Computed values

When monoclinic SnGe₅Si₅C (Cm) is calculated with PBEsol, the volume is 20.3 Å^3/atom.
When triclinic Ni₈Pt₄CoMn (P1̄) is calculated with r2SCAN, the volume is 12.4 Å^3/atom.
When hexagonal dihafnium silicide (Hf₂Si) (P6̄2m) is calculated with SevenNet-l3i5 (machine-learned potential), the volume is 19.1 Å^3/atom.
When orthorhombic Ti₈SiGeC₄S₂ (Imm2) is calculated with SevenNet-l3i5 (machine-learned potential), the volume is 12.8 Å^3/atom.
When Mn5Fe (P1) is calculated with HSE06, the volume is 10.1 Å^3/atom.
When tetragonal Pt₃Pd₉Hf₂Sc₂ (I4/mmm) is calculated with PBEsol, the volume is 15.4 Å^3/atom.
We ran MACE-MPA-0 (machine-learned potential) on monoclinic Ni₂Pd₂Pt₂Fe₄CoMn (Pm) and found that its volume is 13.3 Å^3/atom.
We ran r2SCAN on Gd2S3-type yttrium oxide and found that its volume is 12.8 Å^3/atom. In the lab, Y2O3 (Ia-3) shows a volume of 14.81 Å³/atom (diffraction).
When monoclinic Hg₃MgSTe₃ (Cm) is calculated with SG4, the volume is 31.4 Å^3/atom.
We ran HSE06 on monoclinic Zn₂SrF₆ (C2/m) and found that its volume is 14.9 Å^3/atom.
We ran r2SCAN on monoclinic Ga₂Cu₃Y₂ (C2/m) and found that its volume is 17.8 Å^3/atom.
We ran r2SCAN on tetragonal AlZnSc₂ (P4/mmm) and found that its volume is 18.9 Å^3/atom.